Q: What does DFT-PBE give for Hg3Zn (I4/mmm)?
A: The calculated energy gap is 0.0 eV.

Q: What does HSE06@PBE give for beta-gallium selenide (No. 194) (pressure: 0.5 GPa)?
A: The calculated energy gap is 1.6 eV.
In experiments on GaSe (hexagonal, P63/mmc) at ambient pressure, the band gap is 2.09 eV.

Q: What does DFT-HSE06 give for orthorhombic SrBeF4 (No. 59)?
A: The calculated energy gap is 9.5 eV.

Task: estimate the DFT-PBEsol result for rhombohedral thallium gallium telluride (No. 166).
Answer: calculated energy gap 0.0 eV
When TlGaTe2 (I4/mcm) is measured, the band gap is 1.2 eV (indirect).

Task: estimate the PW91 result for tetragonal Pd2CeSi2 (No. 139) (-0.8% isotropic strain within the (001) plane).
Answer: calculated energy gap 0.0 eV
Experimentally, unstrained Pd2CeSi2 (I4/mmm) has a band gap of 0 eV (a metal, no gap).

Task: estimate the HSE06@PBE result for minrecordite ZnCaC2O6.
Answer: calculated energy gap 6.2 eV

Q: What does PW91 give for HfSn3O8 (Pmmm)?
A: The calculated energy gap is 1.1 eV.

Task: estimate the PBE0 result for trigonal SnMoS2Se2 (No. 156).
Answer: calculated energy gap 0.0 eV

Task: estimate the DFT-r2SCAN result for cubic Ga6CrLaLu (No. 216).
Answer: calculated energy gap 0.0 eV

Q: What does revTPSS give for rhombohedral ordered In0.5GaAl0.5O3 (No. 146) (+2.4% isotropic strain within the (0001) plane)?
A: The calculated energy gap is 2.3 eV.

Task: estimate the revPBE result for PdNi3Ag2Sn2 (Pm) (+1.5% biaxial strain in the (010) plane).
Answer: calculated energy gap 0.0 eV

Q: What does DFT-PBE give for hexagonal carbon dioxide (No. 180)?
A: The calculated energy gap is 6.3 eV.

Q: What does rev-vdW-DF2 give for rhombohedral CrBC (No. 166)?
A: The calculated energy gap is 0.0 eV.

Q: What does HSE06@PBE give for 2H-tungsten diselenide (No. 194) (+1% (0001) biaxial strain, out-of-plane dimension fixed)?
A: The calculated energy gap is 1.3 eV.
When unstrained WSe2 (P63/mmc) is measured, the band gap is 1.21 eV (indirect, bulk).

Q: What does DFT-PBEsol give for YNbO4 (P-4m2)?
A: The calculated energy gap is 1.6 eV.
When YNbO4 (monoclinic fergusonite, C2/c) is measured, the band gap is 4.55 eV (powder, UV-vis diffuse reflectance).

Q: What does PBEsol+D3 give for rhombohedral ordered In0.5Al0.5 (No. 166)?
A: The calculated energy gap is 0.0 eV.